Calculated properties

RuZrN₂ (R-3m, #166), [0001]–[1-100] shear strain: +1.2% by BLYP (remark: without LO-TO splitting) → top zone-centre optical mode 552 cm-1
Mn₂CdBaO₆ (P-6m2, #187) by PBE → maximum atom-resolved spin moment 2.717 Bohr magnetons
Ti₂Ba₂Se₃Te₃ (P-6m2, #187) by PBE → V/N 29.7 A^3/atom
TiSi2O6 (C2), +1.5% biaxial strain in the (001) plane by PBE → V/N 15.8 A^3/atom
Zn₂HgMgO₄ (P3m1, #156) by PET-OMAD-S (machine-learned potential) → V/N 13.0 A^3/atom
GaAlY₆N₈ (C2/m, #12) by PET-OMAD-S (machine-learned potential) → Voigt–Reuss–Hill shear modulus 80.38 GPa, E_Hill 208.8 GPa, Poisson's ratio (Voigt–Reuss–Hill average) 0.299, v_L (polycrystal) 6.850 km s⁻¹, shear sound speed (polycrystalline) 3.667 km s⁻¹, Debye temperature Θ_D from the average sound velocity 520.1 K
Ga₄Zn₃Mg₃N₈ (C2, #5), using the Mg₃Zn₃Al₄N₈ cell parameters by r2SCAN → CBM effective mass 0.18 mₑ
WS₂ (tungsten disulfide), ultrathin sheet by optB86b-vdW → IP 5.86 eV
FeNi₃ (I4/mmm, #139) by BLYP → magnetization M 1.12 μB per atom [experiment: FeNi3 (Cu3Au type, Pm-3m): saturation moment per atom 1.2 μB (0 K, ordered state)]
CuPt (Cmmm, #65), at p = 12 GPa by PBEsol → V/N 13.0 A^3/atom
CuNa₃O₂ (Ibam, #72) by PBE+D3 → calculated bandgap 1.25 eV
CdI2-type tin diselenide by rev-vdW-DF2 (remark: without LO-TO splitting) → top zone-centre optical mode 229 cm-1
D03 triiron aluminide by PBE (remark: doubtful) → bulk modulus B 168 GPa [experiment: bulk modulus 147 GPa (sound velocities)]
Al₃Ga₃NAs₅ (Pmm2, #25), (001) plane strained biaxially by -0.8% by HSE06@PBE → calculated minimum direct band gap 1.162 eV
AlInYP₃ (I4mm, #107) by PBEsol → DOS at E_F 0.369 states/eV per atom
AlGa₂As₂Sb (P3m1, #156) by PBEsol → bulk modulus B 62 GPa